We ran GGA-PBEsol on Ba2AgO4 in I4/mmm (remark: without LO-TO splitting) and found that its highest-frequency Γ mode without LO–TO splitting is 553 cm^-1.
When trigonal Cd3 Mg3 Se5 Te1 in #156 (uniaxial [0001] strain of -2.4%) is calculated with HSE06 (remark: without LO-TO splitting), the highest-frequency Γ mode without LO–TO splitting is 313 cm^-1.
When hexagonal Al3 Y2 Zn1 in #194 is calculated with PET-OMAD-S (machine-learned potential) (remark: without LO-TO splitting), the highest-frequency Γ mode without LO–TO splitting is 363 cm^-1.
When rhombohedral carbon dioxide (CO2) in #167 is calculated with LDA (remark: without LO-TO splitting), the highest-frequency Γ mode without LO–TO splitting is 2429 cm^-1. Experimentally, CO2 (alpha-CO2 (cubic), Pa-3) has a highest zone-centre phonon of 2344 cm⁻¹ (film, 65 K, infrared transmission spectroscopy).